r²SCAN+rVV10 run on ordered Hf0.25Ti0.75O2 in P-1 finished: modulus of rigidity = 61 GPa, E-modulus = 164 GPa
HSE run on zinc antimonate in P42/mnm finished: computed minimum direct band gap = 2.77 eV, computed fundamental gap including spin–orbit effects = 2.77 eV [experiment: optical gap = 3.38 eV (the weak onset of a forbidden direct transition, at an unstated temperature, from a Tauc plot, on a single crystal), band gap = 3.38 eV (tri-rutile, single crystal, optical absorption)]
r²SCAN run on Ti9Si12Se2S in F222 finished: atomic volume = 15 Å^3/atom
the study of doping limits (r²SCAN, against HSE06's band edges) run on ZrSn2O6 in P42/mnm finished: p-type pinning energy relative to the VBM = 0.68 eV, n-type Fermi-level limit below E_C = 0.00 eV
r²SCAN run on CaPt2Al2 in I4/mmm, (104)-oriented surface finished: surface energy γ = 1.2 J m⁻²
r²SCAN run on KTe2 in I4/mcm finished: computed VBM–CBM gap = 0.0 eV
GGA-PBEsol run on Ba6AgS5 in P-3m1 finished: enthalpy of formation = -1.8 eV per atom
r²SCAN run on Cr4ReB3 in I4/mcm, (103)-oriented surface finished: surface energy γ = 2.9 J m⁻²
r²SCAN+rVV10 run on BaIr2P2 in P3221, elements: metals (remark: another defect is cheaper) finished: lowest formation energy of an A_B + B_A antisite defect pair = 7.24 eV
r²SCAN+rVV10 run on LiBaMg2MnO4(PO4)2 in P-3 finished: computed VBM–CBM gap = 1.2 eV
r²SCAN run on Sc8B8N3Cl in P3m1 finished: atomic volume = 11 Å^3/atom
r²SCAN+rVV10 run on ordered Cd0.5Zn0.5MnTe2 in P-42m finished: bulk modulus B = 44 GPa
r²SCAN+U run on TiV2O4(OH)2 in Pnma finished: modulus of rigidity = 60 GPa, E-modulus = 153 GPa
r²SCAN run on AgCu3I4 in Pmn21, (120) surface finished: surface energy γ = 0.1 J m⁻²
r²SCANh run on RaAgBiTe3 in Cmcm finished: computed minimum direct band gap = 1.83 eV, density = 7.45 g/cm3, energy above the convex hull of competing phases = -3 meV/atom
r²SCAN run on AcTa3O9 in Pnma finished: density = 9.36 g/cm3, energy above the convex hull of competing phases = -7 meV/atom, energy of cohesion = 7.39 eV per atom